Formula & Space group & System & Theory & Result & lab value \\
\hline
pyrochlore silver antimonate & - & - & r²SCAN & ΔEf -1.15 eV/atom & - \\
Li2O & Cmcm & - & r²SCAN & volume 8.4 Å³/atom & Li2O (Fm-3m): volume = 8.26 Å³/atom (diffraction) \\
monoclinic bismuth vanadate & C2/c & - & PBE & magnetic moment 0.00 μB per atom & - \\
lithium borocarbide & P63/mmc & - & r²SCAN & ΔEf -0.45 eV/atom & - \\
Au3LiS2 & Pccm & - & r2SCAN+rVV10 & modulus of elasticity in shear 8 GPa; Young's modulus E 22 GPa & - \\
silicon & P41212 & no spin & r²SCAN & volume 20.6 Å³/atom & Si (Fd-3m): volume = 20.02 Å³/atom (diffraction) \\
AgK3S2 & Ibam & - & r²SCAN & calculated density 2.53 g/cm^3; cohesive energy of the solid 2.91 eV/atom & - \\
WSeCl3 & C2/m & - & r2SCAN+rVV10 & magnetic moment 0.00 μB per atom & - \\
NiFeGe & P-62m & - & r²SCAN & magnetic moment 0.00 μB per atom & - \\
CoFeP & F-43m & - & r²SCAN & largest local moment 3.00 μ_B; magnetization 1.23 T; magnitude of the spin polarisation P at the Fermi energy 100 %; min(E_non-FM) − EFM 126 meV per magnetic atom & - \\
NiCs2As2 & P4/mmm & - & HSE06 & calculated energy gap 0.00 eV & - \\
EuLiF3 & Pm-3m & - & r2SCAN+U, with Eu²⁺ and U = 5 eV & position of the lowest unoccupied 4f level (r2SCAN+U) 14.7 eV; highest filled 4f level in r2SCAN+U 3.8 eV & - \\
Sr2RhH5 & I4mm & - & HSE06 & calculated Eg (direct) 1.30 eV & - \\
barium hexafluorophosphate & P-421m & - & DD-r2SCANH with spin-orbit coupling & calculated energy gap 15.00 eV & - \\
Cu2AsO4F & C2/c & - & r²SCAN & largest local moment 0.71 μ_B; magnetization 0.00 T; min(E_non-FM) − EFM -15.5 meV per magnetic atom & - \\
LiSr2AlGe2 & Imm2 & - & r²SCAN & ΔEf -0.56 eV/atom & - \\